Benchmark for Ga (Cmcm)

Volume: lab: 18.68 Å³/atom (257 K, diffraction) | calculated: r2SCAN+D3(BJ)-ATM 17.84 Å³/atom; rev-vdW-DF2 19.35 Å³/atom; MS-PBEl 18.39 Å³/atom; PET-OMAD-S (machine-learned potential) 17.94 Å³/atom; MACE-MPA-0 (machine-learned potential) 19.07 Å³/atom; r²SCAN 18.13 Å³/atom; PET-MAD-S 1.6 (machine-learned potential) 18.24 Å³/atom; MS1 18.3 Å³/atom; LDA 17.53 Å³/atom; HSE06 18.58 Å³/atom; r2SCAN+D3(BJ) 17.71 Å³/atom; GGA-PBEsol 17.96 Å³/atom; WC 18.25 Å³/atom; optB88-vdW 19.97 Å³/atom